Calculated properties

Within GGA-PBE, Sn$_2$Au$_7$Rb$_4$ (R$\bar{3}$m) (+1.5% equibiaxial strain in (11$\bar{2}$0)) is found to have an atomic volume of 32.2 Å^3/atom. In the lab, unstrained Sn2Au7Rb4 (R-3m) shows a volume of 29.88 Å³/atom (diffraction).
PbHgRu$_4$ (P$\bar{6}$m2) was studied in MACE-MPA-0 (machine-learned potential), where its atomic volume equals 16.5 Å^3/atom.
AlRbPBr (Cc) (+1% equibiaxial strain in (100)) was studied in vdW-DF-C09 (remark: doubtful), where its average electron effective mass equals 0.28 mₑ.
O3-NaCoO2 (R-3m) (+1% uniaxial strain along [1-100]) was studied in GGA-PBEsol (remark: doubtful), where its ε$_s$ equals 11.1.
rocksalt lanthanum monophosphide (-2.4% equibiaxial strain in (001)) was studied in PET-OMat-S (machine-learned potential), where its frequency of the lowest Γ-point optical mode (negative values denote imaginary frequencies) equals 100.4 1/cm.
Within PBE+U, Mo$_2$NiRbO$_8$ (P$\bar{3}$m1) is found to have an atomic volume of 18.5 Å^3/atom.
Within HSE06, PbSiO3 (Pm-3m) (+6.75% shear strain between [001] and [110]) is found to have a calculated smallest direct gap of 4.235 eV.
ZnAl2O4 spinel (Fd-3m) (+1.2% biaxial strain in the (001) plane) was studied in GGA-PBEsol (remark: doubtful), where its directionally averaged hole effective mass (harmonic mean) equals 0.874 mₑ.
Within PBE0@PBE, GeSi3 (P-4m2) is found to have a calculated smallest direct gap of 1.794 eV.
Within GGA-PBEsol, ordered HgS$_{0.5}$Se$_{0.5}$ (Pmc2$_1$) is found to have a total-energy difference E − E(ordered Cm) of -2.407 meV/atom.
Within LDA, boron monophosphide (P6$_3$/mmc) is found to have a shear modulus (VRH average) of 49.20 GPa, a Young's modulus (Voigt–Reuss–Hill average) of 121.4 GPa, a total energy with respect to the P$\bar{6}$m2 structure of -2.13 meV/atom and a VRH Poisson's ratio of 0.234. Measurements on BP (F-43m) find a shear modulus of 136 GPa, a Young's modulus of 324 GPa and a Poisson's ratio of 0.15 (polycrystal, derived from nanoindentation modulus and X-ray bulk modulus).
Within GGA-PBEsol, Ag$_3$Mn (Cmmm) (remark: not the ground state) is found to have an atomic volume of 16.2 Å^3/atom.
Ca2As (I4/mmm) was studied in GGA-PBE, where its formation energy from the elements equals -0.94 eV/atom.
Ni$_3$Sb$_4$O$_6$F$_6$ (I$\bar{4}$3m) was studied in r²SCAN, where its maximum spin magnetic moment on a single atom equals 1.740 Bohr magnetons.
ordered W$_{0.5}$Mo$_{0.5}$O$_3$ (P4cc) was studied in GGA-PBE (remark: doubtful: it includes the strain energy of another functional's geometry), where its formation energy from the elements equals -2.03 eV/atom.
Within LDA, MgI2 (R-3m) is found to have an atomic volume of 32.4 Å^3/atom. When MgI2 (P-3m1) is measured, the volume is 34.18 Å³/atom (150 K, diffraction).
WPCl (P$\bar{6}$m2) was studied in PBE+D3(BJ), where its density of states within about 0.2 eV of the Fermi energy equals 0.652 states/eV per atom.
Pb$_2$SnCGe$_2$ (I$\bar{4}$m2) was studied in GGA-PBEsol, where its formation energy from the elements equals 0.71 eV/atom.
Ga$_2$BiLaO$_6$ (R3) was studied in GW (G₀W₀@PBE), where its calculated smallest direct gap equals 4.496 eV.
Y$_3$SiF$_5$ (P$\bar{6}$2m) was studied in PET-MAD-S 1.6 (machine-learned potential), where its formation energy from the elements equals -3.27 eV/atom.
Within GGA-PBE, CuNb (P$\bar{6}$m2) is found to have a frequency of the lowest Γ-point optical mode (negative values denote imaginary frequencies) of 115.5 1/cm.
Within LDA, Ge$_2$SbInTe$_5$ (P3m1) (remark: doubtful: it includes the strain energy of another functional's geometry) is found to have a formation energy from the elements of -0.12 eV/atom.
Pt$_4$S$_3$Se$_3$Te$_2$ (P3m1) was studied in PBE+D3(BJ), where its formation energy from the elements equals 0.03 eV/atom.
Within GGA-PBE, V$_2$TiHfO$_8$ (P2) ((001)-plane biaxial strain: +1.6%, cell clamped out of plane) is found to have a density of states within about 0.4 eV of the Fermi energy of 0.377 states/eV per atom, a spin polarisation of the electronic states near the Fermi level of 98.45 %, a maximum spin magnetic moment on a single atom of 1.059 Bohr magnetons and a mean biaxial stress (tension positive) of 5.720 GPa.
Within r²SCAN, anatase-type zirconium(IV) oxide (I4$_1$/amd) (-3% equibiaxial strain in (110)) (remark: without LO-TO splitting) is found to have a highest Γ-point phonon frequency of 628 1/cm. As measured, unstrained ZrO2 (monoclinic, P21/c) has a highest zone-centre phonon of 753 cm⁻¹ (powder, Raman spectroscopy).
Within LDA, Mn$_2$Pt (Immm) (remark: not the ground state; doubtful) is found to have a formation energy from the elements of -0.06 eV/atom.
Within GGA-PBEsol, Nb3AlN4 (Pm-3m) (remark: doubtful: it includes the strain energy of another functional's geometry) is found to have a formation energy from the elements of -1.07 eV/atom.
LiCrF3 (P213) was studied in GGA-PBEsol, where its atomic volume equals 11.1 Å^3/atom.
Within GGA-PBEsol, AlSc$_2$N$_3$ (Immm) is found to have an atomic volume of 10.3 Å^3/atom.
Within GGA-PBE, TiSi$_5$C$_6$ (P3m1) is found to have a directionally averaged hole effective mass (harmonic mean) of 0.868 mₑ.
Within GGA-PBE, PbSnLi$_2$I$_6$ (P4/m) is found to have an average electron effective mass of 0.14 mₑ.
In$_2$LaN$_3$ (P$\bar{3}$m1) (ordering with P3m1 symmetry, 17% of pairs unlike) was studied in PET-OMAD-S (machine-learned potential), where its atomic volume equals 14.3 Å^3/atom.